Crystal & Space group & Functional & Remark & Cell volume per atom [Å³/atom] & observed \\
\hline
TiNb$_{2}$B$_{2}$ & P4/mbm & r²SCAN & - & 12.3 & - \\
ordered Pd$_{3}$Al$_{0.5}$In$_{0.5}$ & Fm$\bar{3}$m & SCAN+rVV10 & - & 15.0 & - \\
Bi$_{2}$In$_{2}$GaSbSe$_{9}$ & Cm & HSE06+D3 & - & 26.8 & - \\
ScBiO$_{3}$ & P2$_{1}$/c & r²SCAN+rVV10 & - & 13.8 & ScBiO3 (C2): volume 13.73 Å³/atom (diffraction) \\
zinc-blende BP & F-43m & LAK & - & 11.8 & volume 11.77 Å³/atom (diffraction) \\
mixed-valence perovskite CsAuBr3 & - & PBEsol & - & 33.1 & - \\
Sr2MgIn2 & P4/mbm & PET-OMat-S (machine-learned potential) & - & 33.9 & - \\
ZnIn2SeS3 & Cm & PBEsol & - & 24.2 & - \\
lutetium monosilicide & P2$_{1}$/m & r²SCAN & - & 19.8 & - \\
Ca$_{4}$InSb & P4/mmm & r²SCAN & - & 35.8 & - \\
V$_{3}$Te$_{2}$ & Fmmm & rev-vdW-DF2 & doubtful: it relaxed to a cell whose proportions differ from the given one's by over 8% & 19.2 & - \\
ordered W$_{3}$Se$_{1.5}$S$_{0.5}$ & Amm2 & GFN1-xTB (tight binding) & - & 17.0 & - \\
HfTiVTa2C5 & Pm & MACE-MPA-0 (machine-learned potential) & - & 10.8 & - \\
Sr3Mg2 & P4/mmm & r²SCAN+SOC & - & 41.0 & - \\
Mg2SiO4 & Fddd & PBEsol & - & 10.5 & Mg2SiO4 (Pnma): volume 10.37 Å³/atom (diffraction) \\
TaNbPt$_{4}$Al$_{10}$ & Cmmm & r²SCAN & - & 15.2 & - \\
rubidium tetrathioarsenate & I$\bar{4}$3m & PBEsol & - & 30.8 & - \\
PbSn3Te4 & Cmmm & PET-OMAD-S (machine-learned potential) & - & 31.6 & - \\
MgHgSi$_{2}$P$_{4}$ & I$\bar{4}$ & HSE06 & - & 20.9 & - \\
monoclinic YbHO$_{2}$ & - & TPSS & - & 10.4 & - \\
Mg$_{2}$NbPd$_{3}$ & P4/mmm & r²SCAN & - & 15.7 & - \\
Cu$_{5}$In & P$\bar{6}$2m & r²SCAN & - & 13.0 & - \\
Ca2HFBrCl & I212121 & HSE06+D3(BJ) & - & 17.5 & - \\
Pb$_{4}$SnSSe$_{4}$ & C2/m & PET-OMAD-S (machine-learned potential) & - & 27.5 & - \\